Simulation summary

[HSE06 hybrid DFT] YAuZnIn intermetallic in F-43m: computed electronic band gap = 0.0 eV
[HSE06 hybrid DFT] B2NP in P3m1: computed electronic band gap = 1.1 eV
[MACE-MPA-0 (machine-learned potential)] Sr2Cr3As2O2 in I-4m2, at 8 GPa: lowest optical phonon frequency at Γ (imaginary shown as negative) = -86.62 cm-1
[HSE06 hybrid DFT] HfNbSi2C4 in P3m1, ε_biax = -2.25% in the (0001) plane, all other strains zero: lowest optical phonon frequency at Γ (imaginary shown as negative) = 31.93 cm-1
[HSE06 hybrid DFT] Na4H2O2BrCl in Pm, -3% strain along [010], no Poisson relaxation: computed electronic band gap = 4.8 eV
[DFT-LDA] LaMn2AlGaC in P4mm: near-Fermi-level density of states (DOS, window half-width ≈ 0.4 eV) = 0.750 states/eV per atom, spin polarisation of the electronic states near the Fermi level = -17.71 %, maximum spin magnetic moment on a single atom = 0.977 μB
[PBEsol+D3] BaCdOSe in P6_3mc: computed electronic band gap = 1.7 eV
[DFT-LDA] Cd4PbS3Te2 in R3m: formation enthalpy = -0.4 eV atom⁻¹
[HSE06 hybrid DFT] titanium tin oxide TiSnO4 in Pmma, 2/2 SL: computed electronic band gap = 3.6 eV
[r2SCAN meta-GGA] Mg2ZnIn intermetallic in Cmmm, using the Mg2AuIn cell parameters: average nearest-neighbour interatomic distance = 2.964 angstrom, average Zn-site bond length (14 nearest neighbors) = 3.157 angstrom
[SevenNet-l3i5 (machine-learned potential)] CdIn2O4 in P-42m: lowest optical phonon frequency at Γ (imaginary shown as negative) = 76.70 cm-1
[r2SCAN meta-GGA] nickel vanadium oxide Ni3V2O8 in P-1: atomic volume = 11 Å^3/atom; vs expt.: Ni3V2O8 (Cmce): volume = 10.70 Å³/atom (diffraction)
[HSE06 hybrid DFT] lithium niobite (LiNbO2), biaxial ε∥ = -2%, (10-10) plane: computed electronic band gap = 2.3 eV
[HSE06 hybrid DFT] RbK4AgO2Te in P4/mmm: computed electronic band gap = 2.7 eV
[HSE06 hybrid DFT] L12 CrPd3, shear strain of +6.75% between the [110] and [001] directions (remark: not the ground state): computed electronic band gap = 0.0 eV
[rev-vdW-DF2] BaCO3 in R3m, biaxial ε∥ = -1%, (0001) plane: energy relative to the unstrained structure = 0.967 meV atom⁻¹, average in-plane normal stress (+ tensile, − compressive) = -0.992 GPa